Crystal	Space group	Theory	Remark	Result	measured
C15 ZrMo2	-	DFT (PBEsol)	-	formation energy per atom -0.13 eV atom⁻¹	formation enthalpy = -17.4 kJ/mol, or -0.06011 eV/atom (powder, high-temperature direct synthesis calorimetry)
ZrSiS	P4/nmm	PBE0	-	volume 16.8 A^3/atom	volume = 16.86 Å³/atom (diffraction)
chromium(II) fluoride	P21/c	DFT (PBEsol)	-	cell parameter a 3.612 angstrom; b-axis lattice constant 4.601 angstrom; c-axis length 5.447 angstrom; unit cell parameter beta 120.45 °	a = 3.505 Å (diffraction cell quoted from ICSD 31827, on the paper's own axes)
L12 ScPt3	Pm-3m	AM05	-	net magnetization 0.00 μB per atom	-
lead(II) oxide	P4/nmm	hybrid DFT (HSE06)	-	theoretical minimum direct energy gap 2.82 eV	smallest direct gap = 2.84 eV (300 K, optical absorption)
alpha-tungsten hexachloride	-	DFT (r2SCAN)	-	cell parameter a 6.250 angstrom; c-axis length 17.104 angstrom	a = 6.1, c = 16.71 Å (α)
stannite-type copper cobalt tin sulfide	-	revPBE+D3	D3 may have made this false	theoretical band-gap energy 0.14 eV	-
MnP-type nickel monosilicide	Pnma	HSE06+D3	-	elastic modulus C33 270 GPa; elastic modulus C44 145 GPa; elastic modulus C66 163 GPa	-